Calculated properties

AsMg₃P (No. 164) by HSE06 → calculated bandgap 1.70 eV
AsMnNaO₄ (No. 148) by r2SCAN+U → calculated bandgap 2.83 eV
K3YF6 (Fm-3m) by HSE06 → calculated bandgap 8.04 eV
LiMgAlF₆ (lithium magnesium aluminum fluoride) (No. 149) by HSE06 → calculated bandgap 10.30 eV
Na2AuP (Cmcm) by HSE06 → calculated bandgap 0.73 eV
AsF₄Li (No. 5) by r2SCAN → calculated bandgap 5.53 eV
F₄GeRa (No. 39) by HSE06 → calculated bandgap 5.59 eV
MgCuP (magnesium copper phosphide) (No. 62) by HSEsol → calculated bandgap 0.47 eV
Gd3Ir7B2 (R-3m) by r2SCAN → calculated bandgap 0.00 eV
Be₂Al₂O₅ (beryllium aluminum oxide) (No. 36) by r2SCAN → calculated bandgap 5.56 eV
ZnIn₂Te₄ (zinc indium telluride) (No. 82) by DD-r2SCANH with spin-orbit coupling → calculated bandgap 1.64 eV; vs measured: band gap = 1.4 eV (roughly, a direct gap, at an unstated temperature, by optical absorption)
BiLaOSe₂ (No. 129) by r2SCANh → calculated bandgap 1.20 eV
KNaBi2Ti4O12 (Amm2) by HSE06 → calculated bandgap 4.13 eV
TlLuZr₃S₈ (thallium lutetium zirconium sulfide) (No. 164) by HSE06 → calculated bandgap 1.98 eV
LaMoN3 (Pna21), start: r²SCAN by GW (G₀W₀@r2SCAN) → calculated bandgap 1.72 eV
α-F₂Pb (No. 62) by r2SCAN → calculated bandgap 4.71 eV; vs measured: F2Pb (cubic, Fm-3m): band gap = 5.0 eV
O₈P₃Rb (No. 5) by DD-r2SCANH with spin-orbit coupling → calculated bandgap 10.19 eV
Hf₂SnO₆ (hafnium tin oxide) (No. 136) by HSE06 → calculated bandgap 4.69 eV
K₂NaTlSb₂ (potassium sodium thallium antimonide) (No. 72) by PBE → calculated bandgap 0.00 eV
Tl₃LuV₂O₈ (thallium lutetium vanadium oxide) (No. 164) by HSE06 → calculated bandgap 3.95 eV
Rh7Te (P4/nmm) by PBE → calculated bandgap 0.00 eV
GeO₆Pb₂Si (No. 11) by HSE06 → calculated bandgap 4.33 eV
Rb₂NaCrF₅ (rubidium sodium chromium fluoride) (No. 123) by r2SCAN+U → calculated bandgap 2.78 eV
KMgBe₃F₉ (potassium magnesium beryllium fluoride) (No. 146) by r2SCAN0 → calculated bandgap 11.06 eV
Fr₂AgTaS₄ (francium silver tantalum sulfide) (No. 5) by HSE06 → calculated bandgap 3.39 eV
CsLaF4 (P4/mmm) by r2SCANh → calculated bandgap 7.70 eV
SrLuCuS₃ (strontium lutetium copper sulfide) (No. 63) by HSE06 → calculated bandgap 2.23 eV
tetragonal O₄SrW by r2SCAN+rVV10 → calculated bandgap 4.94 eV
BaAlPa2N5 (Immm) by r2SCAN → calculated bandgap 1.45 eV
AuCl2 (P-1) by HSE06 → calculated bandgap 1.47 eV
Cs₅Pb₃F₁₅ (cesium lead fluoride) (No. 186) by HSE06 → calculated bandgap 2.80 eV
CrNbI₆ (chromium niobium iodide) (No. 162) by HSE06 → calculated bandgap 0.87 eV